First-principles data

When SrBe2N2 [I4/mcm, No. 140] is calculated with PBE, the magnetic moment per atom is 0.00 Bohr magnetons per atom.
When NaRhPtB2 [Fdd2, No. 43] is calculated with PBE, the magnetic moment per atom is 0.00 Bohr magnetons per atom.
We ran r²SCAN+U+rVV10 on Ca4FeO5 [R-3m, No. 166] and found that its crystallographic density Dx is 3.83 g cm⁻³.
When Na2MnRuO4 [P2/m, No. 10] is calculated with HSE06, the magnetic moment per atom is 0.00 Bohr magnetons per atom.
We ran r2SCAN on LiCo3Rh4 [Im-3m, No. 229] and found that its largest atomic magnetic moment is 2.36 Bohr magnetons, its saturation magnetization is 1.23 T, its spin polarization ratio at the Fermi energy (absolute value) is 66 % and its energy change from FM to the most stable non-FM ordering is 208 meV per magnetic atom.
We ran r2SCAN on Sr4Fe4O11 [Pmm2, No. 25] and found that its magnetic moment per atom is 0.00 Bohr magnetons per atom.
We ran HSE06 on Na2CO3 [C2/m, No. 12] and found that its formation energy from the elements is -1.79 eV per atom. As measured, Na2CO3 (C2/m) has a formation enthalpy of -1131 kJ/mol (298 K).
When Na2YTe2Cl [P-3m1, No. 164] is calculated with r2SCAN, the formation energy from the elements is -1.73 eV per atom.
When Mn3Os [I4/mmm, No. 139] (double counting: fixed, kelvin: 600) is calculated with PBEsol+DMFT at 600 K with a fixed double counting, paramagnetic, the charge gap of the paramagnetic DMFT solution is 0.0 eV, the m*/m_band (DMFT) is 2.6, the Sommerfeld coefficient γ per formula unit from DMFT is 44.3 mJ/(mol K²), the largest long-time local moment (z component, paramagnetic DMFT) is 1.3 Bohr magnetons and the largest DMFT instantaneous on-site magnetic moment (z component) is 2.44 Bohr magnetons.
We ran r²SCAN+rVV10 on infinite-layer SrCuO2 [P4/mmm, No. 123] and found that its crystallographic density Dx is 5.85 g cm⁻³, its signed distance to the hull of all other phases (positive above) is -5 meV/atom and its E_coh is 4.93 eV per atom. When SrCuO2 (Cmcm) is measured, the density is 5.32 g/cm³ (single crystal, X-ray density).
We ran r2SCAN on AgCrS2 [R-3m, No. 166] and found that its saturation magnetization is 0.00 T and its energy change from FM to the most stable non-FM ordering is -4 meV per magnetic atom.
When Li3NbO4 [Pmn21, No. 31] is calculated with r2SCAN, the first-step Li extraction capacity is 302 mAh/g and the Li capacity of the first reduction step is 60 mAh/g.
We ran PBEsol on Pa2Ru2Sn [P4/mbm] (compare: mixture) and found that its volume calculated with the PBEsol functional is 20.08 Å³/atom and its E_form at the PBEsol level is -0.554 eV per atom.
We ran r2SCAN on RbB2O3F [P3, No. 143] and found that its magnetic moment per atom is 0.00 Bohr magnetons per atom.
We ran r2SCAN on LaPt2Tl [Pmma] and found that its magnetic moment per atom is 0.00 Bohr magnetons per atom.
We ran r2SCAN on half-Heusler LuPtBi [F-43m] and found that its crystallographic density Dx is 13.25 g cm⁻³, its signed distance to the hull of all other phases (positive above) is -172 meV/atom, its E_coh is 5.19 eV per atom and its DOS at EF is 0.03 per eV per atom.
We ran r²SCAN+rVV10 on Ti3Br8 [C2, No. 5] and found that its formation energy from the elements is -1.44 eV per atom.
When Li2FeGeO4 [Pmn21, No. 31] is calculated with r²SCAN+U, the crystallographic density Dx is 3.93 g cm⁻³ and the signed distance to the hull of all other phases (positive above) is -21 meV/atom.
When KBe(CO3)F [P3c1, No. 158] is calculated with HSE06, the calculated direct band gap is 7.80 eV, the crystallographic density Dx is 2.37 g cm⁻³ and the signed distance to the hull of all other phases (positive above) is -2 meV/atom.
When MgCr2Te4 [Fd-3m, No. 227] is calculated with r²SCAN+rVV10, the largest atomic magnetic moment is 3.17 Bohr magnetons and the saturation magnetization is 0.36 T.
We ran LDA against the same mixture on Ra3AsI3 [Pmmm, No. 47] (compare: mixture) and found that its E(compound) − E(competing-phase mixture) in DFT-LDA is 65 meV/atom.
We ran r²SCAN+rVV10 on CsCuCoS2 [I-4m2, No. 119] and found that its crystallographic density Dx is 4.95 g cm⁻³, its signed distance to the hull of all other phases (positive above) is -19 meV/atom and its E_coh is 3.99 eV per atom.
When CuMn2F6 [C2/m, No. 12] is calculated with r²SCAN+U, the calculated direct band gap is 0.77 eV.
When CuVBr4 [P2/c, No. 13] is calculated with r²SCAN+U+rVV10, the largest atomic magnetic moment is 1.94 Bohr magnetons, the saturation magnetization is 0.15 T and the energy change from FM to the most stable non-FM ordering is 1.4 meV per magnetic atom.
When Ba2FeTiO6 [R-3m, No. 166] is calculated with r²SCAN+U, the crystallographic density Dx is 5.86 g cm⁻³ and the signed distance to the hull of all other phases (positive above) is -8 meV/atom.
We ran r2SCAN on CuHfNS [R-3m, No. 166] and found that its crystallographic density Dx is 8.54 g cm⁻³, its signed distance to the hull of all other phases (positive above) is 58 meV/atom and its E_coh is 5.77 eV per atom.
We ran r2SCAN on KPt2S3 [R-3m, No. 166] and found that its calculated direct band gap is 1.42 eV.
When CrAsO3 [Pnma, No. 62] is calculated with r²SCAN+U, the calculated direct band gap is 1.58 eV.
We ran r2SCAN on KMgBr3 [R3m, No. 160] and found that its formation energy from the elements is -1.74 eV per atom.
We ran r2SCAN on Na2HgF6 [Fm-3m, No. 225] and found that its volume is 14.5 Å³/atom.
We ran r2SCAN on LiNi2Sn [F-43m] and found that its volume is 12.9 Å³/atom. In experiments on LiNi2Sn (Fm-3m), the volume is 13.25 Å³/atom (diffraction).
When BaCrO4 [I41/a, No. 88] is calculated with r2SCAN, the formation energy from the elements is -2.56 eV per atom. Experimentally, BaCrO4 (Pnma) has a formation enthalpy of -1446 kJ/mol.